Computed values

[DFT (PBE)] Sn2Ge3SiN8 (Pm): volume = 13.6 Å^3/atom
[DFT (PBEsol)] Mn2SiGe (P21): volume = 11.9 Å^3/atom
[DFT (r2SCAN)] NbW2CrP2 (P4mm): volume = 14.5 Å^3/atom
[r2SCAN+D3(BJ)] PtTe (R-3m): volume = 22.8 Å^3/atom; vs observed: volume 22.65 Å³/atom (diffraction)
[EAM (force field)] FeCo4 (I4/mmm): volume = 11.2 Å^3/atom
[GFN1-xTB (tight binding)] 3C-SiC (F-43m): volume = 11.3 Å^3/atom; vs observed: volume 10.35 Å³/atom (diffraction)
[DFT (PBE)] Li9Bi2Sb (Immm): volume = 19.0 Å^3/atom
[DFT (PBE)] Li4Ge4Ta3NbO20 (Pm): volume = 12.6 Å^3/atom